Simulation summary

BaSrCa₂Ge₂ (space group Pmn2₁) (on the lattice of BaSrCa2Sn2) was studied in HSE06 (remark: without LO-TO splitting), where its highest optical phonon frequency at Γ equals 164 cm⁻¹. Within PBEsol, MgYAu2Cd2 (space group P-3m1) (+1% biaxial strain in the (0001) plane) (remark: without LO-TO splitting) is found to have a highest optical phonon frequency at Γ of 243 cm⁻¹. Within r²SCAN, Mg₂YCo₂ (space group I4/mmm) (remark: without LO-TO splitting) is found to have a highest optical phonon frequency at Γ of 323 cm⁻¹. CdSe (space group R3m) (on the lattice of CdS) was studied in PBEsol (remark: without LO-TO splitting), where its highest optical phonon frequency at Γ equals 233 cm⁻¹. In5AsSb4 (space group R3m) was studied in PET-OMAD-S (machine-learned potential) (remark: without LO-TO splitting), where its highest optical phonon frequency at Γ equals 204 cm⁻¹. Within r²SCAN, Ca2SF2 (space group P-3m1) (remark: without LO-TO splitting) is found to have a highest optical phonon frequency at Γ of 331 cm⁻¹. K₂AgSbO₄ (space group I4̄) was studied in PBEsol (remark: without LO-TO splitting), where its highest optical phonon frequency at Γ equals 662 cm⁻¹. Within rVV10, TaS2 (space group R-3m) (remark: without LO-TO splitting) is found to have a highest optical phonon frequency at Γ of 361 cm⁻¹. Experimentally, TaS2 (2H, P63/mmc) has a highest zone-centre phonon of 400 cm⁻¹ (Raman spectroscopy). CaNi₄GeP₂ (space group P4/mmm) was studied in PBEsol (remark: without LO-TO splitting), where its highest optical phonon frequency at Γ equals 367 cm⁻¹. Within PET-MAD-S 1.6 (machine-learned potential), Si₄C₃Ge (space group Pmm2) (+2% biaxial strain in the (001) plane, other dimensions held) (remark: without LO-TO splitting) is found to have a highest optical phonon frequency at Γ of 747 cm⁻¹. Within PET-OMat-S (machine-learned potential), CoPtGe (space group F-43m) (remark: without LO-TO splitting) is found to have a highest optical phonon frequency at Γ of 245 cm⁻¹. HfZrTiS₆ (space group Cm) was studied in rVV10 (remark: without LO-TO splitting), where its highest optical phonon frequency at Γ equals 334 cm⁻¹. BaAu₂O₂ (space group I4₁/amd) was studied in PBEsol (remark: without LO-TO splitting), where its highest optical phonon frequency at Γ equals 543 cm⁻¹. Within PBEsol, MoRuIrO₆ (space group P3m1) (+1% biaxial strain in the (0001) plane) (remark: without LO-TO splitting) is found to have a highest optical phonon frequency at Γ of 599 cm⁻¹. BaPt3 (space group R-3m) (-4.5% uniaxial strain along [11-20]) was studied in MACE-MPA-0 (machine-learned potential) (remark: without LO-TO splitting), where its highest optical phonon frequency at Γ equals 190 cm⁻¹. Cd₂HfO₄ (space group C2/m) (+1.5% biaxial strain in the (001) plane) was studied in PBEsol (remark: without LO-TO splitting), where its highest optical phonon frequency at Γ equals 663 cm⁻¹. RhAsTe (space group Pca2₁) was studied in PET-MAD-S 1.6 (machine-learned potential) (remark: without LO-TO splitting), where its highest optical phonon frequency at Γ equals 255 cm⁻¹. Ta₃AlB₈ (space group P6/mmm) was studied in PBEsol (remark: without LO-TO splitting), where its highest optical phonon frequency at Γ equals 887 cm⁻¹. K₃Ag₃Sb₂ (space group R3̄m) was studied in PET-OMat-S (machine-learned potential) (remark: without LO-TO splitting), where its highest optical phonon frequency at Γ equals 187 cm⁻¹. Within PBEsol, CaHgO₂ (space group R3̄m) (remark: without LO-TO splitting) is found to have a highest optical phonon frequency at Γ of 659 cm⁻¹. CuC₂N₃ (space group Cmcm) was studied in SevenNet-l3i5+D3(BJ) (machine-learned potential) (remark: doubtful: it relaxed to a cell whose proportions differ from the given one's by over 8%; without LO-TO splitting), where its highest optical phonon frequency at Γ equals 2415 cm⁻¹. Experiment gives it a highest zone-centre phonon of 2294 cm⁻¹ (powder, Raman and infrared spectroscopy). Within r²SCAN, Li₂Mg₂TlGaO₆ (space group C2) (+1.5% biaxial strain in the (001) plane) (remark: without LO-TO splitting) is found to have a highest optical phonon frequency at Γ of 581 cm⁻¹. Within SOGGA11, BaTiP2O8 (space group P-3m1) (remark: without LO-TO splitting) is found to have a highest optical phonon frequency at Γ of 1150 cm⁻¹. CaGeN (space group P4/nmm) was studied in PBEsol (remark: without LO-TO splitting), where its highest optical phonon frequency at Γ equals 732 cm⁻¹. Within PET-OMAD-S (machine-learned potential), B₃NP₂ (space group Imm2) (remark: without LO-TO splitting) is found to have a highest optical phonon frequency at Γ of 972 cm⁻¹. La₃Mg₂Ga (space group P3̄m1) (on the lattice of La3In2Ga) was studied in PBEsol (remark: without LO-TO splitting), where its highest optical phonon frequency at Γ equals 211 cm⁻¹. Within r²SCAN, CdZn₂Se₃ (space group P3m1) (at 3 GPa) (remark: without LO-TO splitting) is found to have a highest optical phonon frequency at Γ of 243 cm⁻¹. BaMgPd2Zn2 (space group P-3m1) (-0.5% biaxial strain in the (11-20) plane) was studied in PET-OMat-S (machine-learned potential) (remark: without LO-TO splitting), where its highest optical phonon frequency at Γ equals 227 cm⁻¹. Within PBEsol, InAlPSb (space group R3m) (+2.4% uniaxial strain along [1-100]) (remark: doubtful: differences from other cells or methods may come from unequal k-meshes, smearings or other settings; without LO-TO splitting) is found to have a highest optical phonon frequency at Γ of 418 cm⁻¹. Mn₃Si (space group Pm3̄n) (on the lattice of Mo3Si) was studied in PET-OMat-S (machine-learned potential) (remark: without LO-TO splitting), where its highest optical phonon frequency at Γ equals 184 cm⁻¹. Within PBEsol, Sr₂CuZnO₄ (space group P4/mmm) (+2% biaxial strain in the (001) plane) (remark: without LO-TO splitting) is found to have a highest optical phonon frequency at Γ of 748 cm⁻¹. Sn2Si3C4Ge (space group P3m1) (-0.5% uniaxial strain along [11-20]) was studied in r²SCAN (remark: without LO-TO splitting), where its highest optical phonon frequency at Γ equals 820 cm⁻¹.